| formula | symmetry | case | method | remark | calculated minimum direct band gap [eV] | lab value |
|---|---|---|---|---|---|---|
| Mg2GeSiN4 | P21 | +1% biaxial strain in the (010) plane, other dimensions held | PW91 | - | 3.491 | - |
| PdP2 | C2/c | - | TASK | - | 1.075 | - |
| monoclinic Pb₄SSeTe₂ | Pm | - | HSE06 hybrid DFT | - | 0.865 | - |
| monoclinic Ga₇AlP₃As₅ | Pm | (001) plane strained biaxially by -2% | HSE06@PBE | - | 1.833 | - |
| trigonal ordered Si₀.₅Ge₀.₅ | P3m1 | - | GW (G₀W₀@PBE) | - | 1.083 | - |
| monoclinic Si₂GeN₄ | P2₁/m | -2% uniaxial deformation along [100] | HSE06@PBE | - | 5.540 | - |
| orthorhombic Pb₂ZrTiO₆ | Amm2 | - | HSE06 hybrid DFT | - | 3.928 | - |
| rhombohedral La₄Y₂O₉ | R3 | (0001) plane strained biaxially by +0.5% | B3LYP+D3(BJ)-ATM | - | 5.979 | - |
| MgZn2O3 | Cm | - | vdW-DF-C09 | - | 1.571 | MgZn2O3 (alloy, P63mc): band gap 3.99 eV (film, optical transmission) |
| rhombohedral Sb₂S₃ | R-3m | - | DFT-LDA | doubtful: the gap is so narrow that the bands may be crossed or inverted | 0.121 | Sb2S3 (Pnma): smallest direct gap 1.72 eV (single crystal, direct, optical absorption) |
| orthorhombic CaAl₂HfO₆ | Imm2 | - | WC | - | 4.080 | - |
| trigonal PtOS | P3m1 | - | rev-vdW-DF2 | - | 1.190 | - |